DFT results

According to AM05, alpha-tellurium(IV) oxide [P4₁2₁2] has a V/N of 14.9 Å^3/atom. In the lab, it shows a volume of 14.70 Å³/atom (diffraction).
At the HSE06 level, Pt₂OCl₂ [I4₁/amd] shows a V/N of 20.9 Å^3/atom.
According to HSE06, ScRhPt₂ [C2/m] has a V/N of 15.3 Å^3/atom.
At the PBEsol level, V₃Mo₂Rh [P4/mmm] shows a V/N of 13.8 Å^3/atom.
At the PET-OMat-S (machine-learned potential) level, Y5Au4Al [P4/mmm] shows a V/N of 23.4 Å^3/atom.
At the PBEsol level, Ga₂Al₆N₄Sb₃As [Cm] shows a V/N of 18.1 Å^3/atom.
According to r2SCAN, Ag₇Cu₃ [P4/mmm] has a V/N of 15.5 Å^3/atom.
At the PBEsol level, Ru2IrRhCo [C2/c] shows a V/N of 12.9 Å^3/atom.
According to PBEsol, ordered Sc₂Te₁.₇₅Se₁.₂₅ [Pm] has a V/N of 23.3 Å^3/atom.
According to HSE06, Au₄Ag₂Li₂Cd [C2/m] has a V/N of 17.2 Å^3/atom.
At the PBEsol level, Fe3CoPtNi [P4mm] shows a V/N of 11.8 Å^3/atom.
According to HSE06, K₂LiGaAs₂ [Cmce] has a V/N of 24.9 Å^3/atom. When K2LiGaAs2 (Cmce) is measured, the volume is 24.63 Å³/atom (diffraction).
According to r2SCAN, Co2Cu3Al2 [R3m] has a V/N of 12.2 Å^3/atom.
According to MACE-MPA-0 (machine-learned potential), Co₂PtNiCu₄ [P3m1] has a V/N of 12.3 Å^3/atom.
At the r2SCAN level, rhombohedral perovskite lanthanum cobaltate shows a V/N of 11.0 Å^3/atom. As measured, LaCoO3 (Pm-3m) has a volume of 11.15 Å³/atom (diffraction).
At the PET-MAD-S 1.6 (machine-learned potential) level, Sc₄RhPd₃ [P4/mmm] shows a V/N of 17.5 Å^3/atom.